Simulation summary

TiNbGe2(010) surface (space group Cmmm, No. 65), 9.4 Å thin film
functional: GGA-PBEsol
work function φ: 3.83 eV

TiMo(010) surface (space group Cmmm, No. 65), 7.0 Å thin film
functional: r²SCAN+SOC
work function φ: 4.76 eV

SrSi2(001) surface (space group P4_332, No. 212), 4.9 Å thin film
functional: SCAN
work function φ: 3.32 eV

TaVC (space group P3m1), (11-20) surface, 7.6 Å film
functional: PW91
work function φ: 3.61 eV

ScNb2VB4(010) surface (space group Amm2, No. 38), 6.6 Å thin film
functional: r²SCAN
work function φ: 3.87 eV

Ti2CN(11-20) surface (space group R-3m, No. 166), 8.9 Å thin film
functional: DFT-LDA
work function φ: 3.97 eV

LaPd2In(10-10) surface (space group P6_3/mmc, No. 194), 8.0 Å thin film
functional: GGA-PBEsol
work function φ: 3.44 eV

VMoN2(10-10) surface (space group P6_3/mmc, No. 194), 12.1 Å thin film
functional: DFT-LDA
work function φ: 5.09 eV

ZrTi5N6(010) surface (space group C2/m, No. 12), 13.7 Å thin film
functional: GGA-PBE
work function φ: 3.18 eV

BaFe2As2, (101) film, ≈8 Å thick, As → Bi substitution at the outermost As sites
functional: GGA-PBE
remark: doubtful: the cells may be in different spin or electronic states, so their differences needn't come from the stated change
work function φ: 3.49 eV

Ru, (0001) film, ≈11 Å thick, Ru → Pt substitution at the outermost Ru sites
functional: optB88-vdW
work function φ: 5.77 eV

hcp Mg (space group P63/mmc), (0001) surface, 7.7 Å film
functional: rSCAN
work function φ: 3.99 eV
lab value: work function = 3.84 eV (hcp, (0001) face)

Ta3CN2(010) surface (space group Amm2, No. 38), 4.6 Å thin film
functional: PW91
work function φ: 4.42 eV

CaAg, (001) film, about 14 Å thick, with Au for the outermost Ag
functional: PBEsol+D3(BJ)
work function φ: 3.09 eV

TiW2(100) surface (space group C2/m, No. 12), 7.8 Å thin film
functional: DFT-LDA
work function φ: 3.96 eV

LuNiP (space group F-43m), (110) surface, 6.1 Å film
functional: GGA-PBEsol
work function φ: 3.72 eV